The (11-20) surface of TlBiSe2 (R-3m) (8.6 Å film) was studied in HSE03, where its calculated bandgap energy equals 1.62 eV. A thin film exposing the (100) face of Pt2GeSi (~8 Å thick ({110} of the parent tetragonal lattice), outermost Ge replaced by Ta) was studied in PBEsol, where its calculated bandgap energy equals 0.00 eV. a Ga2AlN3(010) slab (No. 44) (t_film = 18.9 Å) was studied in PBE, where its calculated bandgap energy equals 2.15 eV. Experiment gives Ga2AlN3 (alloy, P63mc) a band gap of 4.09 eV (film, photoluminescence peak). Within LDA, a Cd2HgSeTe2(11-20) slab (No. 156) (t_film = 4.5 Å) is found to have a calculated bandgap energy of 1.70 eV.